When trigonal In2PI (P3m1) (at 6 GPa) is calculated with PBE+D3(BJ), the density of states within about 0.4 eV of the Fermi energy is 0.239 states/eV per atom.
When rhombohedral ordered Al0.8Ga0.2N (R3m) (-0.8% biaxial strain in the (0001) plane) is calculated with GGA-PBEsol, the lattice parameter a is 3.088 Å, the c is 38.24 Å, the mass density is 3.909 g/cm^3, the average distance from each atom to its closest neighbor is 1.892 Å, the shortest bond length from Ga to its first coordination sphere is 1.916 Å and the longest center-to-vertex distance in the Ga coordination polyhedron is 1.951 Å.
When trigonal ordered GaTe0.25Se0.75 (P3m1) is calculated with rVV10 (remark: without LO-TO splitting), the highest Γ-point phonon frequency is 280 cm⁻¹.
When monoclinic GeSi2 (C2/c) (-2.4% biaxial strain in the (001) plane) is calculated with GGA-PBE, the average volume per atom is 20.7 Å³/atom.
When W3MoSe8 (P-6m2) is calculated with LAK (remark: doubtful: it includes the strain energy of another functional's geometry), the formation energy per atom is -0.52 eV atom⁻¹.
We ran SevenNet-l3i5 (machine-learned potential) on trigonal Cu2InGaO4 (P-3m1) and found that its isotropic shear modulus μ (Hill approximation) is 43.36 GPa, its VRH Young's modulus is 117.9 GPa, its elastic tensor component C11 is 176.1 GPa, its elastic tensor component C12 is 89.27 GPa, its elastic tensor component C13 is 106.0 GPa and its elastic tensor component C33 is 396.4 GPa.
We ran GGA-PBE on ScInAl2N4 (P3m1) (-0.75% biaxial strain in the (11-20) plane) and found that its calculated min. direct gap is 1.627 eV.
When rhombohedral Li2GaAlGe2 (R3m) (+1.8% shear strain between [11-20] and [0001]) is calculated with SevenNet-l3i5+D3(BJ) (machine-learned potential), the wavenumber of the lowest-lying optical phonon at the Brillouin zone centre (negative if imaginary) is 73.54 cm⁻¹.
When rhombohedral manganese(II) oxide (MnO) (R-3m) (-1% biaxial strain in the (0001) plane) is calculated with r²SCAN, the electron effective mass is 0.33 m_0.
We ran GGA-PBE on orthorhombic SrZrNi2Ga2 (Imm2) (at 0.5 GPa) and found that its calculated band gap Eg is 0.00 eV.
When monoclinic LaY3O6 (Pm) is calculated with MACE-MPA-0 (machine-learned potential), the average volume per atom is 14.6 Å³/atom.
We ran rev-vdW-DF2 on monoclinic ordered Hf0.5Zr0.5Se2 (C2/m) and found that its average volume per atom is 25.5 Å³/atom.
We ran HSE06@PBE on tetragonal ordered Sn0.5Ge0.5O (P4/nmm) and found that its calculated band gap Eg is 0.96 eV.
We ran LAK on tetragonal Ba2SbVO6 (P4/mmm) (no spin) (remark: doubtful: it includes the strain energy of another functional's geometry) and found that its energy relative to the solution obtained from ferromagnetic initial spins is 738.7 meV per V atom.
We ran r²SCAN on hexagonal ZrCo6Ge4Si2 (P-6m2) and found that its average volume per atom is 12.5 Å³/atom.
We ran PBE+D3(BJ) on PbSb2O6-type strontium metaantimonate (P-31m) (-3% uniaxial strain along [0001], other dimensions held) and found that its strain energy per atom is 3.948 meV per atom and its σ_uniaxial (tensile > 0) is -2.804 GPa.
We ran GGA-PBEsol on monoclinic Sc5AlN6 (C2/m) (remark: doubtful: the gap is so narrow that the bands may be crossed or inverted) and found that its calculated min. direct gap is 0.617 eV.
When orthorhombic Pb3SeO6 (Cmcm) (at 1.5 GPa) is calculated with rVV10, the electron effective mass is 0.53 m_0.
In experiments on unstrained CuInSe2 (I-42d), the volume is 24.29 Å³/atom (diffraction). We ran GGA-PBE on CuInSe2 (Pmn21) (+2% biaxial strain in the (010) plane) and found that its average volume per atom is 26.2 Å³/atom.
In experiments on Fe0.333Co0.333Ni0.333 (alloy, Fm-3m), the saturation moment per atom is 1.702 μB (5 K, SQUID magnetometry). We ran GGA-PBEsol on tetragonal FeCoNi (I4mm) and found that its net spin moment is 1.60 μB per atom.
When trigonal GaVCSn (P3m1) is calculated with LDA (remark: doubtful: it includes the strain energy of another functional's geometry), the formation energy per atom is 0.56 eV atom⁻¹.
We ran SevenNet-0 (machine-learned potential) on hexagonal HfWN2 (P-6m2) (+2.4% biaxial strain in the (0001) plane, other dimensions held) and found that its strain energy per atom is 16.78 meV per atom and its direction-averaged in-plane stress σip (positive for tension) is 9.326 GPa.
In the lab, NiPS3 (C2/m) shows an ordered moment of 1.05 μB (monoclinic layered honeycomb, for Ni, quoted from earlier experiment). We ran r²SCAN on monoclinic nickel phosphorus trisulfide (NiPS3) (C2/m) and found that its maximum local spin moment is 1.330 μ_B.
When monoclinic GeSiN2O (Cm) (+1.5% biaxial strain in the (001) plane) is calculated with HSE06@PBE, the calculated min. direct gap is 5.161 eV.